crystal & symmetry & case & method & calculated electronic band gap [eV] & measured \\
\hline
SiO2 & I41/amd & - & optB88-vdW & 5.88 & SiO2 (α-quartz, P3121): band gap 8.9 eV \\
PtNi3 & I4/mmm & - & r²SCAN & 0.00 & - \\
Al2CuSe4 & R-3m, No. 166 & - & HSE06+D3(BJ) & 0.00 & - \\
ZrCu2Cs2Te4 & C222, No. 21 & biaxial ε∥ = -1.5%, (001) plane & revM11 & 6.20 & - \\
Sb2S2Se & R3m, No. 160 & - & HSE06+D3(BJ) & 0.51 & Sb2S2Se (alloy, Pnma): band gap 1.42 eV (film, optical transmission) \\
ruthenium(VIII) oxide & C2/c, No. 15 & biaxial ε∥ = +2%, (001) plane & rev-vdW-DF2 & 2.36 & - \\
Ge5S2Se4Te4 & P3m1 & - & r²SCAN+D3(BJ) & 0.00 & - \\
Pt8Sn & I4/mmm & +0.8% biaxial strain in the (110) plane & r²SCAN & 0.00 & - \\
IrLi2NaH6 & P-3m1, No. 164 & - & DSH & 5.94 & - \\
RbInI4O12 & C2 & +1% biaxial strain in the (001) plane & r²SCAN & 3.58 & - \\
C5H4P2O3Se2 & P-1, No. 2 & pressure: 2 GPa & r²SCAN+D4 & 1.48 & - \\
Al5InNAs5 & P3m1, No. 156 & - & rMGGAC & 0.00 & - \\